(11-20) Ba2ScTaS6 surface (R-3, No. 148), 3.5 Å film by WC (remark: doubtful: the gap is so narrow that the bands may be crossed or inverted) => computed band gap 0.03 eV
FeCu4Al5 (C2/m), (010) surface, 8.0 Å film by GGA-PBEsol => magnetization M 0.15 μ_B/atom
(11-20) ordered HgS0.6Te0.4 surface (R3m, No. 160), 8.8 Å film by GGA-PBE => γ_surf 0.04 J/m²
PtNiGeSi (P21) by PET-OMat-S (machine-learned potential) => volume 14.4 Å^3/atom
Ga3Se2S (Cm) by DFT-LDA => average electron effective mass 0.11 m_0
Fe3Mo (Fm-3m, No. 225) by EAM (force field) => compression modulus 208 GPa
wurtzite CuCl (P63mc), (11-20) surface, 7.4 Å film by GGA-PBEsol => CBM depth below vacuum 3.99 eV
Au2In3Sb (R3m, No. 160) by GGA-PBEsol (remark: doubtful) => electronic density of states near the Fermi level (within about 0.4 eV) 0.317 states/eV per atom
I-copper tungsten sulfide, freestanding sheet, 4 layers by r2SCAN+D3(BJ) => CBM depth below vacuum 4.18 eV
Hf2GeSiTe2 (P-4m2), Sn substituting for Hf, 1 in 8 by GGA-PBEsol => substitution energy E_sub 3.49 eV
ordered Ge0.5Si0.5O2 (Cmmm, No. 65), In substitutional on Si (In_{Si}), 1 in 4 by PET-OMat-S (machine-learned potential) => substitution energy E_sub 5.96 eV
(100) β-antimony dioxide surface (C2/c, No. 15), 8.7 Å film by GGA-PBE => computed band gap 0.00 eV; vs observed: bulk SbO2 (Pna21): band gap 3.26 eV (powder, UV-vis absorption at room temperature)